GeBi2Te4 in R-3m was studied in rVV10 (remark: without LO-TO splitting), where its highest-frequency Γ mode without LO–TO splitting equals 140 1/cm. Experimentally, it has a highest zone-centre phonon of 159.8 cm⁻¹ (single crystal, 4 K, Raman scattering).
Within HSE06 hybrid DFT, tetragonal Y2Se2Te in #119 (under an applied pressure of 6 GPa) (remark: doubtful: the step to a band edge, which was taken from another method's bands, may not hold here) is found to have a calculated energy gap of 0.63 eV.
rock-salt SiC in Fm-3m was studied in PBE+D3, where its volume equals 8.2 A^3/atom. Measurements on SiC (R3m) find a volume of 10.36 Å³/atom (diffraction).
Mn5Pt2Pd3 in P2/m (+1.2% biaxial strain in the (010) plane) was studied in DFT (PBE), where its calculated energy gap equals 0.00 eV.
Within DFT (PBE), TiNbAlC in P-3m1 (+1.2% uniaxial strain along [1-100]) is found to have a total energy per atom referenced to zero strain of 1.689 meV per atom and a uniaxial normal stress (compression negative) of 3.218 GPa.
Within HSE06 hybrid DFT, hexagonal LiBaP in #189 (+2.4% (0001) biaxial strain) is found to have a calculated E_g (direct) of 1.335 eV.
Within DFT (PBE), wurtzite CuCl in #186 is found to have an a of 3.819 Å, a cell length c of 6.324 Å, a ρ of 4.115 g/cm^3, an average nearest-neighbour interatomic distance of 2.333 Å, a minimum first-shell distance around Cu of 2.333 Å and a maximum first-shell Cu–neighbour separation r_max of 2.356 Å. Measurements on CuCl (P63mc) find a = 3.91, c = 6.42 Å (high-temperature form, above 412 C). Measurements on CuCl (sphalerite, F-43m) find a density of 4.139 g/cm³ (298 K, X-ray density).
Within DFT-LDA, monoclinic In3GaTeSe3 in #8 (uniaxial strain ∥ [001]: +2%, transverse dimensions constant) is found to have a total energy per atom referenced to zero strain of 2.502 meV per atom and a uniaxial normal stress (compression negative) of 1.354 GPa.
monoclinic In3AlB2N6 in #8 was studied in PET-MAD-S 1.6 (machine-learned potential) (remark: without LO-TO splitting), where its highest-frequency Γ mode without LO–TO splitting equals 1033 1/cm.
tetragonal HfNbCN in #123 was studied in r2SCAN meta-GGA, where its volume equals 11.4 A^3/atom.
trigonal Al3P2As in #156 (ε_[0001] = +1.5%, uniaxial) was studied in SevenNet-0 (machine-learned potential), where its lowest optical-branch frequency at the BZ center (negative for an imaginary mode) equals 84.47 1/cm.
Within SevenNet-l3i5 (machine-learned potential), TiNbC2 in P4/mmm (+3% biaxial strain in the (001) plane) is found to have a volume of 11.5 A^3/atom.
Within DFT (PBEsol), rhombohedral ScLaBiAlO6 in #146 is found to have an average electron effective mass of 0.45 m₀.
Within r2SCAN meta-GGA, orthorhombic ZnIn2Se4 in #39 (remark: doubtful: it includes the strain energy of another functional's geometry) is found to have a formation enthalpy of -0.74 eV per atom.
cubic Al4AsP3 in #215 was studied in DFT (PBEsol), where its volume equals 21.3 A^3/atom.
Within GLLB-SC, tetragonal AlPO4 in #82 (remark: doubtful) is found to have a directionally averaged hole effective mass (harmonic mean) of 3.433 m₀.
monoclinic TaNbAl4 in #3 was studied in DFT (PBEsol), where its DOS within ~0.4 eV of E_F equals 0.597 states/eV per atom.
TiHf2NbO8 in P2 was studied in DFT (PBEsol), where its volume equals 13.0 A^3/atom.
orthorhombic BaCeNCl3 in #46 was studied in DFT (PBE), where its calculated energy gap equals 1.38 eV.
Within PBE+D3(BJ), tetragonal Al5As2Sb3 in #119 (+0.5% (001) biaxial strain) (remark: without LO-TO splitting) is found to have a highest-frequency Γ mode without LO–TO splitting of 358 1/cm.
A 2D sheet of WMoO6 (uniaxial strain ε_yy = +1%, y in-plane and ⊥ shortest lattice vector) was studied in HSE06@PBE, where its calculated energy gap equals 3.08 eV.
Within DFT-LDA, monoclinic Sc2Al3BN6 in #8 (remark: doubtful: it includes the strain energy of another functional's geometry) is found to have a formation enthalpy of -1.62 eV per atom.
ZnSe was studied in HSEsol, where its calculated energy gap equals 2.38 eV. When it is measured, the band gap is 2.67 eV (300 K, direct).
KNaSbNbO6 in F-43m (-1.5% biaxial strain in the (110) plane) was studied in DFT (PBE) (remark: doubtful), where its average electron effective mass equals 0.35 m₀.